{"compound": "Zr4MoN3", "space_group": "P63/mmc", "method": "r²SCAN", "energy of formation [eV/atom]": -1.38}
{"compound": "monoclinic CdPtIr5La2", "space_group": "Cm", "system": "pressurized to 5 GPa", "method": "vdW-DF-cx", "density of states within about 0.2 eV of the Fermi level [states/eV per atom]": 0.892}
{"compound": "orthorhombic Br", "space_group": "Immm", "method": "HSE06+D3(BJ)", "remark": "doubtful: it includes the strain energy of another functional's geometry", "energy relative to the Cmce structure [meV/atom]": 210.8}
{"compound": "monoclinic SnC2O4", "space_group": "C2/c", "method": "B1WC", "theoretical smallest direct gap [eV]": 3.747}
{"compound": "tetragonal CoB", "space_group": "I4_1/amd", "system": "(001) biaxial strain, ε = -0.5%", "method": "r²SCAN", "strain normal to the (001) plane [%]": 0.398}
{"compound": "Zr6WSb2", "space_group": "P-62m", "method": "GGA-PBEsol", "elastic constant C33 [GPa]": 162.3, "elastic constant C44 [GPa]": 74.39, "Poisson's ratio (Hill average)": 0.317, "longitudinal speed of sound in a polycrystal [km/s]": 4.742, "transverse speed of sound in a polycrystal [km/s]": 2.454, "elastic Debye temperature [K]": 294.5}
{"compound": "monoclinic Al8GaInAs4P6", "space_group": "Pm", "system": "(001) biaxial strain, ε = +1.5%", "method": "GLLB-SC", "remark": "doubtful", "mean electron mass [m_e]": 0.35}
{"compound": "Bi2AlS4I", "space_group": "C2/m", "system": "+2% biaxial strain in the (001) plane, other dimensions held", "method": "GGA-PBEsol", "onset of strong absorption (10 per μm) [eV]": 2.232, "reflectance at 589 nm [%]": 37.94, "refractive index at 589 nm": 4.187, "extinction coefficient at 589 nm": 0.289, "refractive index at 193 nm": 1.554, "extinction coefficient at 193 nm": 1.337}
{"compound": "MnRu2PtNi4", "space_group": "P4/mmm", "method": "DFT-LDA", "net moment [μB/atom]": 0.19}
{"compound": "orthorhombic ordered Mg0.5Hg0.5Te", "space_group": "Pmn2_1", "method": "TPSSh", "theoretical band gap [eV]": 1.27}
{"compound": "monoclinic AgCNS", "system": "+3% [100] uniaxial strain, lateral dimensions fixed", "experimental value": "AgCNS (C2/c): band gap = 3.4 eV (powder, nanostructure, diffuse reflectance)", "method": "HSE", "theoretical band gap [eV]": 3.58}
{"compound": "rock-salt GaTe", "space_group": "Fm-3m", "system": "at 6 GPa", "experimental value": "GaTe (monoclinic, C2/m) at ambient pressure: density = 5.44 g/cm³", "method": "r²SCAN", "lattice constant a [Å]": 5.689, "density [g/cm³]": 7.120, "mean distance to the nearest neighbour [Å]": 2.844, "shortest distance from Ga to its first shell of neighbours [Å]": 2.844, "longest distance from Ga to its first shell of neighbours [Å]": 2.844, "change in volume [%]": -8.536}
{"compound": "B19 TiPt", "space_group": "Pmma", "experimental value": "TiPt (Pm-3m): volume = 16.26 Å³/atom (diffraction)", "method": "WC", "volume [Å³/atom]": 15.2}
{"compound": "monoclinic Ag2PtTi", "space_group": "P2_1/m", "method": "r²SCAN", "volume [Å³/atom]": 16.4}
{"compound": "monoclinic SnV3Ge5", "space_group": "C2", "method": "HSE", "theoretical band gap [eV]": 0.00}
{"compound": "CoNiInSb", "space_group": "Pmma", "system": "+3% biaxial strain in the (100) plane, other dimensions held", "method": "HSE", "theoretical band gap [eV]": 0.00}